DFT results

With SevenNet-0 (machine-learned potential), we obtain for Mo2PtRh (space group Pmm2) (remark: without LO-TO splitting) a highest zone-center phonon of 169 cm⁻¹.

When unstrained SnO2 (P42/mnm) is measured, the highest zone-centre phonon is 781 cm⁻¹ (Raman). With LDA, we obtain for rutile SnO2 (space group P42/mnm) (+2% biaxial strain in the (100) plane) (remark: without LO-TO splitting) a highest zone-center phonon of 735 cm⁻¹.

Calculations on AgGeP (space group R3m) with r²SCAN (remark: without LO-TO splitting) yield a highest zone-center phonon of 429 cm⁻¹.

Calculations on ScCuSe2 (space group P-421m) with PBEsol (remark: without LO-TO splitting) yield a highest zone-center phonon of 268 cm⁻¹.

Calculations on CuCo3NbTa (space group R3m) ((0001) in-plane biaxial strain of +1.5%) with r²SCAN (remark: without LO-TO splitting) yield a highest zone-center phonon of 384 cm⁻¹.

With r²SCAN, we obtain for Au3Rb2CsBr6 (space group C2/m) (using the CsK2Au3Br6 cell parameters) (remark: without LO-TO splitting) a highest zone-center phonon of 251 cm⁻¹.

Calculations on Cu2Ba (space group P6/mmm) with MACE-MPA-0 (machine-learned potential) (remark: without LO-TO splitting) yield a highest zone-center phonon of 141 cm⁻¹.

Calculations on Ti4Ag (space group I4/mmm) with r²SCAN (remark: without LO-TO splitting) yield a highest zone-center phonon of 250 cm⁻¹.

Calculations on BaSb2O6 (space group Pbam) with HSE06 (remark: without LO-TO splitting) yield a highest zone-center phonon of 786 cm⁻¹.

Calculations on Ga4Ni3CoGe4 (space group I-42m) (ε_[110] = -2.4%, uniaxial) with r²SCAN (remark: without LO-TO splitting) yield a highest zone-center phonon of 272 cm⁻¹.

With PBEsol, we obtain for LiAuH2 (space group R-3m) (-3% uniaxial strain along [11-20]) (remark: without LO-TO splitting) a highest zone-center phonon of 2000 cm⁻¹.

When NaNO2 (Imm2) is measured, the highest zone-centre phonon is 1327 cm⁻¹ (powder, Raman). Calculations on NaNO2 (space group C2) with GAM (remark: without LO-TO splitting) yield a highest zone-center phonon of 1393 cm⁻¹.

Calculations on Cu5Ti (space group Cmmm) (using the TiPt5 cell parameters) with PBEsol (remark: without LO-TO splitting) yield a highest zone-center phonon of 177 cm⁻¹.

With r²SCAN, we obtain for KGeO6I (space group P312) (-1.2% uniaxial strain along [1-100]) (remark: without LO-TO splitting) a highest zone-center phonon of 720 cm⁻¹.

With PET-OMat-S (machine-learned potential), we obtain for IrZrLiGe (space group F-43m) (remark: without LO-TO splitting) a highest zone-center phonon of 382 cm⁻¹.

Calculations on ordered Pd2Ge0.5Si0.5 (space group P4mm) with HSE06 (remark: without LO-TO splitting) yield a highest zone-center phonon of 410 cm⁻¹.

With HSE06, we obtain for Cd2AsBr (space group I-42d) (remark: without LO-TO splitting) a highest zone-center phonon of 246 cm⁻¹.

With PBEsol, we obtain for PbSnGe4 (space group Imm2) (shear strain of +6.75% between the [010] and [100] directions) (remark: without LO-TO splitting) a highest zone-center phonon of 267 cm⁻¹.

With HSE12s, we obtain for LiAu3Y4 (space group P4/mmm) (remark: without LO-TO splitting) a highest zone-center phonon of 333 cm⁻¹.

Calculations on CdBeSeTe (space group Pmm2) ((100)-plane biaxial strain: +1.5%, cell clamped out of plane) with PBEsol (remark: without LO-TO splitting) yield a highest zone-center phonon of 450 cm⁻¹.

With HSE06, we obtain for BaSbAsO6 (space group P312) (at 8 GPa) (remark: without LO-TO splitting) a highest zone-center phonon of 752 cm⁻¹.

Calculations on ZnAu2Sr2Si5 (space group Amm2) (ε_[100] = +1%, uniaxial) with MACE-MPA-0 (machine-learned potential) (remark: without LO-TO splitting) yield a highest zone-center phonon of 323 cm⁻¹.

With HSE06, we obtain for AuAg2Rb3Cl6 (space group C2/m) (remark: without LO-TO splitting) a highest zone-center phonon of 336 cm⁻¹.

With PET-MAD-S 1.6 (machine-learned potential), we obtain for TiZn (space group P4/nmm) (on the lattice of TiAg) (remark: without LO-TO splitting) a highest zone-center phonon of 222 cm⁻¹.

With PET-OMat-S+D3(BJ) (machine-learned potential), we obtain for Cd7Se5Te2 (space group R3m) (remark: without LO-TO splitting) a highest zone-center phonon of 193 cm⁻¹.

Calculations on Cu2HgSnTe4 (space group I-42m) (+2.25% biaxial strain in the (001) plane) with r²SCAN (remark: without LO-TO splitting) yield a highest zone-center phonon of 182 cm⁻¹.

With PBEsol, we obtain for Cd4SSe2Te (space group P4/mmm) (remark: without LO-TO splitting) a highest zone-center phonon of 254 cm⁻¹.

With HSE06, we obtain for TaZrScO6 (space group P42nm) ((001)-plane biaxial strain: +2.4%, cell clamped out of plane) (remark: without LO-TO splitting) a highest zone-center phonon of 794 cm⁻¹.

With HISS, we obtain for PbVO2 (space group R-3m) (remark: without LO-TO splitting) a highest zone-center phonon of 611 cm⁻¹.

Calculations on AuIn2 (space group Fm-3m) (+1% biaxial strain in the (110) plane) with r²SCAN (remark: without LO-TO splitting) yield a highest zone-center phonon of 117 cm⁻¹.

Calculations on orthorhombic Bi2SiO5 (space group Cmc21) (ε_[100] = -3%, uniaxial) with PBEsol (remark: without LO-TO splitting) yield a highest zone-center phonon of 1004 cm⁻¹.

Calculations on ordered W1.5Mo1.5Al (space group R32) with PBEsol (remark: without LO-TO splitting) yield a highest zone-center phonon of 354 cm⁻¹.